Simulation summary

Within r2SCAN, from the optical spectrum, La2PSe [R-3m] is found to have a plasma energy of the free electrons of 4.01 eV.
Ni2In-type Co2Ge was studied in r2SCAN, from the optical spectrum, where its plasma energy of the free electrons equals 2.68 eV.
hexagonal PrIr3Al2 [#191] was studied in r2SCAN, from the optical spectrum, where its plasma energy of the free electrons equals 5.09 eV.
Within r2SCAN, from the optical spectrum, monoclinic GaMoO2 [#13] is found to have a plasma energy of the free electrons of 2.57 eV.
hexagonal Ti2GaN [#194] was studied in r2SCAN, from the optical spectrum, where its plasma energy of the free electrons equals 3.77 eV.
hexagonal Mg2IrSn [#194] was studied in r2SCAN, from the optical spectrum, where its plasma energy of the free electrons equals 4.88 eV.
SrMg4Pd [Pmma] was studied in r2SCAN, from the optical spectrum, where its plasma energy of the free electrons equals 4.78 eV.
Within r2SCAN, from the optical spectrum, antiperovskite Mn3RhN [Pm-3m] is found to have a plasma energy of the free electrons of 3.38 eV.
tetragonal Dy5Ru2Bi [#140] was studied in r2SCAN, from the optical spectrum, where its plasma energy of the free electrons equals 2.50 eV.
Within r2SCAN, from the optical spectrum, VTe2 [P-3m1] is found to have a plasma energy of the free electrons of 2.38 eV.
Within PBEsol, from the optical spectrum, cubic InNb3N4 [#221] (wavelength: 633, thickness: 10) is found to have a plasma energy of the free electrons of 7.34 eV.
La4ON2 [R-3m] was studied in r2SCAN, from the optical spectrum, where its plasma energy of the free electrons equals 3.27 eV.
cubic Ru3Ge7 [#229] (wavelength: 555, thickness: 200) was studied in PBEsol, from the optical spectrum, where its plasma energy of the free electrons equals 3.00 eV.
Heusler Co2ZrSn was studied in r2SCAN, from the optical spectrum, where its plasma energy of the free electrons equals 3.18 eV.
orthorhombic LaSc2S4 [#62] was studied in r2SCAN, from the optical spectrum, where its plasma energy of the free electrons equals 2.04 eV.
Y4Pd3Al16 [P4/mmm] was studied in r2SCAN, from the optical spectrum, where its plasma energy of the free electrons equals 3.07 eV.
B20 FeGe [#198] was studied in r2SCAN, from the optical spectrum, where its plasma energy of the free electrons equals 1.53 eV.
Within r2SCAN, from the optical spectrum, orthorhombic Ag2CdIn [#25] is found to have a plasma energy of the free electrons of 7.88 eV.
Within r2SCAN, from the optical spectrum, tetragonal HfGeTe [#129] is found to have a plasma energy of the free electrons of 2.90 eV.
ZrTi2Bi [P42/mmc] was studied in r2SCAN+rVV10, from the optical spectrum, where its plasma energy of the free electrons equals 2.93 eV.
cubic YB6 [#221] was studied in r2SCAN, from the optical spectrum, where its plasma energy of the free electrons equals 5.87 eV. In experiments on it, the plasma energy is 5.2 eV (single crystal, optical spectroscopy).
Within r2SCAN, from the optical spectrum, tetragonal SrPdIn6 [#123] is found to have a plasma energy of the free electrons of 5.46 eV.
Within r2SCAN+D4, from the optical spectrum, orthorhombic TiSCl [#59] is found to have a plasma energy of the free electrons of 1.77 eV.
Within r2SCAN, from the optical spectrum, orthorhombic TiNiP2 [#62] is found to have a plasma energy of the free electrons of 3.26 eV.